## Ge3Si3N8 (C2), +0.75% biaxial strain in the (010) plane
GGA-PBE results
longest distance from N to its first shell of neighbours: 1.894 Å
strain normal to the (010) plane: -0.796 %

## SnBi intermetallic (I$\bar{4}$m2)
r²SCAN results
computed band gap: 0.00 eV

## FePt$_2$Cu intermetallic (Pmmm), +2% axial strain in the [010] direction
CHGNet 0.3.0 (machine-learned potential) results
volume: 14.0 Å³ per atom

## beta-Si$_3$N$_4$, under biaxial strain of +1.5% in the (0001) plane
GGA-PBEsol results
mean electronic relative permittivity: 4.370
expt.: unstrained Si3N4 (P63/m): electronic permittivity 4

## lutetium telluride LuTe (P6$_3$/mmc)
GGA-PBEsol results
density: 9.536 g/cm³
mean distance to the nearest neighbour: 2.993 Å
lattice constant a: 3.992 Å
lattice constant c: 7.634 Å
shortest distance from Lu to another atom: 2.993 Å

## SnSe, sheet, -0.75% biaxial strain in its plane
HSE06@PBE results
computed band gap: 1.13 eV

## indium vanadium cobalt hydride InV$_2$CoH$_6$ (Amm2)
PET-OMat-S (machine-learned potential) results
remark: without LO-TO splitting
top optical phonon: 1704 cm⁻¹

## ZrSiCSn, two-dimensional crystal
GGA-PBE results
density of states within about 0.2 eV of the Fermi level: 1.008 states/eV per atom

## CuIn$_2$ intermetallic (Immm)
LDA results
remark: doubtful: it relaxed to a cell whose proportions differ from the given one's by over 8%
energy of formation: 0.22 eV per atom

## MgGeN2 (R3m), -1% biaxial strain in the (0001) plane
GGA-PBE results
computed smallest direct gap: 0.211 eV
expt.: MgGeN2 (Pna21): band gap 4.28 eV (film, optical transmittance)

## AlB5N6 (R32)
PBE+D3(BJ) results
volume: 9.5 Å³ per atom

## Fe$_2$Ni$_3$Ag$_3$ intermetallic (P4mm)
GGA-PBEsol results
remark: doubtful
spin polarisation near the Fermi level: -76.68 %

## TaNb3Co8 (P3m1), spins ferromagnetic
GGA-PBEsol results
density of states within about 0.4 eV of the Fermi level: 1.452 states/eV per atom
spin polarisation near the Fermi level: -5.09 %
largest spin moment on one atom: 0.414 μB

## Hf3WSi2 (C2), on the lattice of Ta3WSi2
GGA-PBE results
computed band gap: 0.00 eV

## SrBaHf2O6 (P4/mmm), on the lattice of SrPbHf2O6
SevenNet-l3i5 (machine-learned potential) results
shear modulus (Hill average): 100.3 GPa
Young's modulus (Hill average): 251.9 GPa
elastic constant C11: 345.1 GPa
elastic constant C12: 86.84 GPa
elastic constant C13: 84.80 GPa
elastic constant C33: 344.5 GPa

## Ru$_6$AgNi intermetallic (P$\bar{6}$m2), same cell size and shape as Co$_6$AgNi
GGA-PBEsol results
computed band gap: 0.00 eV

## wurtzite InN, under biaxial strain of +0.5% in the (0001) plane
SevenNet-l3i5 (machine-learned potential) results
energy relative to the unstrained cell: 0.579 meV/atom
mean in-plane stress, positive in tension: 1.143 GPa

## NiCu$_3$ intermetallic (Fm$\bar{3}$m)
r²SCAN results
volume: 11.2 Å³ per atom

## chromium tungsten nitride CrWN$_2$ (P$\bar{6}$m2)
GGA-PBEsol results
remark: doubtful
spin polarisation near the Fermi level: 16.23 %
largest spin moment on one atom: 0.471 μB
energy relative to the P-62m order: 52.53 meV/atom

## InGaSe2, sheet, +1.5% biaxial strain in its plane
r²SCAN results
energy relative to the unstrained cell: 3.562 meV/atom
mean in-plane stress, positive in tension: 1.189 N/m

## gallium aluminum nitride Ga$_5$AlN$_6$ (Cm), under biaxial strain of +1.5% in the (100) plane
RPBE results
volume: 12.2 Å³ per atom

## Sr$_3$NCl$_3$ (Pm$\bar{3}$m)
GGA-PBEsol results
elastic constant C44: 20.86 GPa
Poisson's ratio (Hill average): 0.241
longitudinal speed of sound in a polycrystal: 4.942 km/s
transverse speed of sound in a polycrystal: 2.886 km/s
elastic Debye temperature: 322.1 K

## titanium oxide TiO$_2$ (P6$_2$22)
SevenNet-l3i5 (machine-learned potential) results
energy relative to the P3121 structure: 0.11 meV/atom

## hexagonal W3ReS8 (P-6m2, #187), 1.5 GPa
rVV10 results
volume: 18.0 Å³ per atom